Simulation summary

GGA-PBEsol run on rhombohedral KAsCO (R3m, rhombohedral) finished: volume per atom = 27.5 Å^3/atom
r²SCAN run on Os2FeSn (Fm-3m) finished: magnetic moment per atom = 1.07 μB per atom
r²SCAN run on ReO3-type WO3, +2.4% uniaxial deformation along [111], cell otherwise fixed (remark: without LO-TO splitting) finished: highest-frequency Γ mode without LO–TO splitting = 575 cm⁻¹
HSE06 run on hexagonal ordered Si0.5Ge0.5C (P-6m2, hexagonal), -1.5% (10-10) biaxial strain finished: calculated band-gap energy = 1.98 eV
GGA-PBE run on cubic Au (Fm-3m, cubic) finished: compression modulus = 139 GPa [observed: bulk modulus 167 GPa (fcc, ultrasonic)]
PET-OMat-S (machine-learned potential) run on rhombohedral YCrO3 (yttrium chromium oxide) (R-3c, rhombohedral), -1.5% (0001) biaxial strain finished: volume per atom = 11.2 Å^3/atom
GGA-PBE run on orthorhombic ZrVSi2 (zirconium vanadium silicide) (Pmmm, orthorhombic) finished: formation energy from the elements = -0.34 eV atom⁻¹
PBE+D3 run on rock-salt InN (Fm-3m) finished: volume per atom = 12.8 Å^3/atom [observed: InN (P63mc): volume 15.39 Å³/atom (diffraction)]